First-principles data

formula; space group; functional; V/N [A^3/atom]; observed
L12 YPd3; -; DFT-r2SCAN; 17; volume 16.74 Å³/atom (diffraction)
Hf3AlC2 MAX phase; P63/mmc; r2SCAN+rVV10; 15; -
Y4CBi2; I4/mmm; r2SCAN+rVV10; 26; -
Ti2V(PO4)3; R-3c; r2SCAN+U; 12; -
BaY2O2; I4/mmm; r2SCAN+rVV10; 29; -
TlAgS; Pnma; DFT-r2SCAN; 24; -
Ni6Zn2C; Fm-3m; DFT-r2SCAN; 10; -
Y4CN; Imma; DFT-r2SCAN; 22; -
PdSe2O5; C2/c; HSE06+D3; 14; volume 14.49 Å³/atom (193 K, diffraction)
KGdThTe6; Amm2; r2SCAN+rVV10; 36; -
La4ZnTe3; Cmmm; DFT-r2SCAN; 34; -
ordered TiGe1.5Si0.5; Amm2; DFT-r2SCAN; 16; -
Sc8C3N; R-3m; DFT-r2SCAN; 17; -
Hg2CdTe2Se; Cmc21; HSE06+D3; 32; -
In4PS3; I4/mmm; r2SCAN+rVV10; 21; -
Y3InS6; R3; DFT-r2SCAN; 25; -
Ni4CoO8; C2/m; DFT-HSE06; 10; -
PaPt2Al; P63/mmc; DFT-r2SCAN; 19; -
PrSmS3; R-3; r2SCAN+rVV10; 28; -
BeZnSn2Sb4; I-4; DFT-r2SCAN; 30; -
Sr3Zr2O7; I4/mmm; r2SCANh; 15; -
LiAlSi2O6; C2/c; DFT-HSE06; 10; volume 9.76 Å³/atom (298 K, diffraction)
RbGa7; R-3m; DFT-r2SCAN; 22; volume 22.46 Å³/atom (diffraction)
InGaS3; P61; r2SCANh; 24; -